DFT results

In2O3 in No. 62; SevenNet-0 (machine-learned potential); volume 12.9 A^3/atom [expt.: In2O3 (R-3c): volume 12.61 Å³/atom (diffraction)]
Al2ZnSrAs in No. 156; DFT (PBEsol); volume 22.8 A^3/atom
NiPdLa4O8 in No. 12; DFT (PBE) (remark: not the ground state); volume 15.0 A^3/atom
Ni6CoMn in No. 12, -0.5% equibiaxial strain in (001); MACE-MPA-0 (machine-learned potential); volume 11.1 A^3/atom